crystal & space group & case & measured & theory & remark & result \\
\hline
BZO & Cmmm & - & BaZrO3 (cubic perovskite, Pm-3m): highest zone-centre phonon = 516 cm⁻¹ (single crystal, infrared reflectivity with Kramers-Kronig analysis) & r²SCAN & without LO-TO splitting & maximum zone-center phonon frequency (no LO-TO splitting) 678 cm^-1 \\
white tin (tin) & - & -0.8% (100) biaxial strain & unstrained Sn (β-Sn, I41/amd): highest zone-centre phonon = 132.5 cm⁻¹ (Γ5 mode, neutron scattering) & r²SCAN & without LO-TO splitting & maximum zone-center phonon frequency (no LO-TO splitting) 127 cm^-1 \\
SrCaIr2Fe2Si4 & C222 & - & - & PET-OMat-S (machine-learned potential) & - & formation energy per atom -0.66 eV atom⁻¹ \\
Ta6CN2 & P312 & - & - & r²SCAN & - & room-temperature resistivity 23.9 micro-ohm cm \\
La3YNi4 & Cm & - & - & GGA-PBEsol & - & calculated energy band gap 0.00 eV \\
Hg4Mg3Se2Te5 & R3m & - & - & HSE & - & calculated lowest direct band-gap energy E_dir 0.304 eV \\
La4Se3SCl4 & Pm & - & - & DFT-LDA & - & calculated energy band gap 1.29 eV \\
MgCdZnSe3 & P1 & - & - & r²SCAN & - & average volume per atom 25.8 Å^3/atom \\
Cs2AgSb & Cmcm & - & - & Hartree-Fock & - & ΘD (elastic) 95.31 K \\
Cs2TaOF5 & I4mm & - & - & r²SCAN & - & formation energy per atom -3.33 eV atom⁻¹ \\
A15 V3As & Pm-3n & - & - & GGA-PBEsol & - & average volume per atom 12.7 Å^3/atom \\
BaAgBiS3 & P21/m & - & - & DFT-LDA & - & CBM effective mass 0.36 m_e \\
Sr2ZnGa3 & Cm & - & - & vdW-DF-cx & doubtful: it includes the strain energy of another functional's geometry & formation energy per atom -0.52 eV atom⁻¹ \\
Ga2Al3As5 & R3m & - & - & GGA-PBEsol & - & polycrystalline transverse sound velocity 3.073 km s⁻¹; ΘD (elastic) 358.6 K \\
BaMnRhP2 & I-4m2 & - & - & MS-B86bl & - & formation energy per atom -0.84 eV atom⁻¹ \\
B19 nickel titanium & - & - & - & PBEsol+DMFT & - & largest long-lived d-shell local moment in the paramagnetic state 0.170 μ_B; largest instantaneous d-shell moment m_inst 1.645 μ_B; quasi-particle mass in units of the bare band mass 1.281 \\